{"compound": "La2NiPdZn", "space_group": "Cm", "method": "DFT (r2SCAN)", "volume [A^3/atom]": 22}
{"compound": "Pb4CdS5", "space_group": "#71", "method": "DFT-PBEsol", "volume [A^3/atom]": 25}
{"compound": "Y3ScPt4Ag4", "space_group": "#8", "method": "DFT-PBEsol", "volume [A^3/atom]": 19}
{"compound": "Ru2CuO6", "space_group": "P42/mnm", "method": "DFT-PBEsol", "volume [A^3/atom]": 10}
{"compound": "Co6Zn2CdSi3", "space_group": "#65", "method": "HSE12", "volume [A^3/atom]": 11}
{"compound": "Ni8ZnHg5Ge2", "space_group": "#38", "method": "PET-OMat-S (machine-learned potential)", "volume [A^3/atom]": 15}
{"compound": "SnGeTe2S2", "space_group": "#5", "method": "DFT-PBEsol", "volume [A^3/atom]": 30}
{"compound": "Na2UO4", "space_group": "#55", "method": "MACE-MPA-0 (machine-learned potential)", "volume [A^3/atom]": 15, "observed": "Na2UO4 (Pccn): volume 14.49 Å³/atom (diffraction)"}
{"compound": "α-Co", "space_group": "#194", "method": "DFT (LDA)", "volume [A^3/atom]": 10, "observed": "volume 11.07 Å³/atom (diffraction)"}
{"compound": "AlCl3", "space_group": "#148", "method": "r2SCAN+D3(BJ)", "volume [A^3/atom]": 22, "observed": "AlCl3 (C2/m): volume 22.09 Å³/atom (diffraction)"}
{"compound": "ilmenite-type ZnTiO3", "space_group": "#148", "method": "DFT (r2SCAN)", "volume [A^3/atom]": 10}
{"compound": "La3Ag2Zn", "space_group": "#123", "method": "DFT (r2SCAN)", "volume [A^3/atom]": 27}
{"compound": "Cu3AuAg2Zn8", "space_group": "Pm", "method": "DFT-PBEsol", "volume [A^3/atom]": 15}
{"compound": "TiBi2", "space_group": "Fddd", "method": "DFT (LDA)", "volume [A^3/atom]": 23}
{"compound": "Ca2ZnNAs", "space_group": "#11", "method": "DFT-PBEsol", "volume [A^3/atom]": 19}
{"compound": "Zr3Co4Si4", "space_group": "#71", "method": "DFT-PBEsol", "volume [A^3/atom]": 14}
{"compound": "RhGa4", "space_group": "#114", "method": "PET-OMat-S (machine-learned potential)", "volume [A^3/atom]": 17}
{"compound": "Ti6Ga2Se", "space_group": "#225", "method": "r2SCAN+SOC", "volume [A^3/atom]": 18}
{"compound": "TiNiGeSi", "space_group": "#31", "method": "DFT (r2SCAN)", "volume [A^3/atom]": 14}
{"compound": "MgZnSnO4", "space_group": "#74", "method": "DFT-PBEsol", "volume [A^3/atom]": 12}
{"compound": "Pt2Ni2GeTi", "space_group": "#99", "method": "DFT-PBEsol", "volume [A^3/atom]": 14}
{"compound": "ScAgSe2", "space_group": "P-421m", "method": "hybrid DFT (HSE06)", "volume [A^3/atom]": 22}
{"compound": "Na2MgSnSe4", "space_group": "I-4", "method": "DFT-PBEsol", "volume [A^3/atom]": 29}
{"compound": "Zr3In2Ga", "space_group": "#123", "method": "DFT (r2SCAN)", "volume [A^3/atom]": 21}
{"compound": "Mn2Fe5Co", "space_group": "#156", "method": "MEAM (force field)", "volume [A^3/atom]": 12}
{"compound": "CaMg2CdTe3Se", "space_group": "#71", "method": "DFT (r2SCAN)", "volume [A^3/atom]": 27}
{"compound": "Sc2TaNbO8", "space_group": "Cm", "method": "SevenNet-l3i5+D3(BJ) (machine-learned potential)", "volume [A^3/atom]": 14}
{"compound": "TaWCr2", "space_group": "#225", "method": "DFT-PBEsol", "volume [A^3/atom]": 14}
{"compound": "CaTi2Ga4", "space_group": "I4/mmm", "method": "DFT-PBEsol", "volume [A^3/atom]": 17}
{"compound": "KAcSeTe", "space_group": "#160", "method": "DFT-PBEsol", "volume [A^3/atom]": 37}
{"compound": "Pd2GaS3", "space_group": "#8", "method": "PET-MAD-S 1.6 (machine-learned potential)", "volume [A^3/atom]": 19}
{"compound": "Sc4Co", "space_group": "#87", "method": "DFT (r2SCAN)", "volume [A^3/atom]": 21}